Computed values

crystal & space group & case & functional & remark & result & experiment \\
\hline
SrAsH & P21/m & (110) surface, 6.3 Å film & HISS & doubtful: it includes the strain energy of another functional's geometry & surface energy 0.33 J m⁻² & - \\
PbGe3 & P-4m2 & neutral Ge vacancy (next to 2 Ge and 2 Pb), 32-atom cell, Ge-rich & DFT-PBEsol & - & formation enthalpy 0.90 eV & - \\
BaAg$_6$In$_6$ & C2/m & neutral Ba on the In site (site 3 of 3), periodic cell with 26 atoms & SOGGA & - & electronic density of states near the Fermi level (within about 0.4 eV) 0.363 states/eV per atom & - \\
(100) HgSe surface & Pmn2$_1$ & 3.9 Å thick film & DFT-r2SCAN & - & EA 4.05 eV & - \\
Fr$_2$Na$_3$I$_5$ & C2/m & - & HSE03 & - & average electron effective mass 0.30 m_e & - \\
Sc$_6$As$_2$Se$_3$S & C2 & - & PET-OMAD-S (machine-learned potential) & - & VRH shear modulus G 51.16 GPa; Young's modulus E in the Hill approximation 128.6 GPa; highest Γ-point phonon frequency of the simulation cell 299.9 1/cm; mixing energy relative to Sc$_3$AsSe$_2$ and Sc$_3$AsS$_2$ in the Immm structure 1.663 meV atom⁻¹; polycrystalline Poisson's ratio ν (Hill average) 0.257; longitudinal sound speed in the polycrystalline material 5.624 km s⁻¹ & - \\
Ga$_{15}$NiSb$_{16}$ & I$\bar{4}$3m & - & DFT-HSE06 & - & calculated HOMO-LUMO gap 0.000 eV; maximum local spin moment 0.878 Bohr magnetons & - \\
(110) Co$_4$Ni surface & I4/m & 11.6 Å thick film & DFT-PBEsol & - & calculated band gap E$_g$ 0.00 eV & - \\
VPd$_2$NiGe$_2$ & P$\bar{4}$m2 & - & DFT-PBEsol & without LO-TO splitting & top zone-centre optical mode 312 1/cm & - \\
(100) BaScSi surface & P4/nmm & 4.8 Å thick film & HSEsol & - & electronic density of states near the Fermi level (within about 0.2 eV) 0.922 states/eV per atom & - \\
Cd3Zn3SSe5 & P1 & neutral Se vacancy (site 2 of 5), 24-atom cell, from the pure elements & DFT-HSE06 & - & formation enthalpy 3.18 eV & - \\
xifengite (Fe$_5$Si$_3$) & - & vanadium at the Fe position (8-fold site), on 1 of 20 sublattice sites & DFT-HSE06 & doubtful: it includes the strain energy of another functional's geometry & substitution energy -0.14 eV & - \\
V$_6$RhPd & Pm$\bar{3}$ & neutral Rh vacancy, 32-site supercell, all Δμ = 0 relative to the elemental phases & DFT-r2SCAN & - & formation enthalpy 4.71 eV & - \\
LiBa3Ta2O9 & P-3m1 & neutral O vacancy (next to 1 Li and 1 Ta), 30-atom cell & DFT-r2SCAN & - & average outward breathing displacement of the defect's nearest neighbours 0.277 Å; maximum host-atom displacement 0.477 Å & - \\
K$_3$AuSe$_2$ & R$\bar{3}$c & - & DFT-r2SCAN & - & calculated maximum gap around the Fermi energy 2.528 eV; calculated HOMO-LUMO gap 2.528 eV & - \\
(010) In$_2$S$_3$ surface & Fddd & 5.4 Å thick film & DFT-PBEsol & - & VBM depth below vacuum 6.27 eV & - \\
rhombohedral InSe & - & Fe at the Se position (site 1 of 2), on 1 of 14 sublattice sites & rVV10 & doubtful & substitution energy 3.63 eV & - \\
(110) CaPtAs surface & Pmc2$_1$ & 3.9 Å thick film & HISS & - & EA 2.02 eV & - \\
Ta2Ru & P4/mmm & (110) surface, 9.0 Å film & DFT-HSE06 & - & electronic density of states near the Fermi level (within about 0.2 eV) 0.732 states/eV per atom & - \\
ordered ZrSe$_{1.75}$S$_{0.25}$ & R3m & - & DFT-r2SCAN & - & bulk modulus K 40 GPa & - \\
stephanite (Ag$_5$SbS$_4$) & - & Ti at the Sb position, on 1 of 4 sublattice sites & DFT (LDA) & - & M$_{tot}$ per cell 0.998 Bohr magnetons; maximum local spin moment 0.803 Bohr magnetons & - \\
orthorhombic SiP$_2$ & Pnma & 2D slab, 1-layer & HSE06+D3(BJ) & - & calculated band gap E$_g$ 2.22 eV & bulk SiP2 (Pnma): optical gap = 2.06 eV (5.5 K, A-exciton photoluminescence) \\
(001) SrAuP surface & P2$_1$3 & 13.1 Å thick film & DFT-PBEsol & - & EA 3.61 eV & - \\
Y$_3$Zr$_2$N$_4$ & P$\bar{3}$m1 & neutral Zr vacancy, 36-site supercell, all Δμ = 0 relative to the elemental phases & r²SCAN+D3(BJ)-ATM & - & formation enthalpy 4.92 eV & - \\